First-principles data

Cu2LiCsBr4 [I222] (uniaxially strained by -1% along [100]) was studied in DFT-HSE06, where its calculated minimum vertical band gap equals 4.297 eV.
Within DFT-PBEsol, YSc2InN4 [Pmmm] is found to have a calculated minimum vertical band gap of 0.692 eV.
AlGa2BP4 [R3m] ((11-20) plane strained biaxially by -1.5%) was studied in DFT-HSE06, where its calculated minimum vertical band gap equals 1.572 eV.
CuBC4N4 [P-43m] was studied in TPSS, where its calculated minimum vertical band gap equals 3.438 eV.
MgCaTe2 [R-3m] was studied in PBEsol+D3(BJ), where its calculated minimum vertical band gap equals 2.253 eV.
Within DFT-HSE06, In2AlBN4 [I-4] is found to have a calculated minimum vertical band gap of 2.636 eV.
Al3PAs2 [Imm2] ((001) plane strained biaxially by +1.5%) was studied in B3LYP, where its calculated minimum vertical band gap equals 2.992 eV.
Within DFT-PBEsol, SrP [Immm] (fixed SrAs cell) (remark: doubtful: the gap is so narrow that the bands may be crossed or inverted) is found to have a calculated minimum vertical band gap of 0.465 eV.
Within DFT-PBEsol, PdCaO3 [Cmcm] is found to have a calculated minimum vertical band gap of 0.884 eV.
CdAg2GeTe4 [I-42m] was studied in HSE12, where its calculated minimum vertical band gap equals 0.859 eV.
In experiments on Sn3SSe5 (alloy, P-3m1), the optical gap is 1.41 eV (300 K, piezoreflectance). Within evGW0@r2SCAN, Sn3SSe5 [R3] is found to have a calculated minimum vertical band gap of 1.721 eV.
Within DFT-HSE06, In2Ba3O6 [I4/mmm] ((110) plane strained biaxially by -1%) is found to have a calculated minimum vertical band gap of 2.831 eV.
Hg4BeS5 [I-4] was studied in r2SCANh, where its calculated minimum vertical band gap equals 1.164 eV.
Within RS-DDH, CdBaF4 [Cmcm] (fixed BaMgF4 cell) is found to have a calculated minimum vertical band gap of 8.036 eV.
AlNaAsH [P63mc] (uniaxially strained by +2% along [11-20]) was studied in evGW@r2SCAN, where its calculated minimum vertical band gap equals 3.982 eV.
Al4GaInP2As4 [Cm] ((100) plane strained biaxially by +2%) was studied in AM05, where its calculated minimum vertical band gap equals 1.327 eV.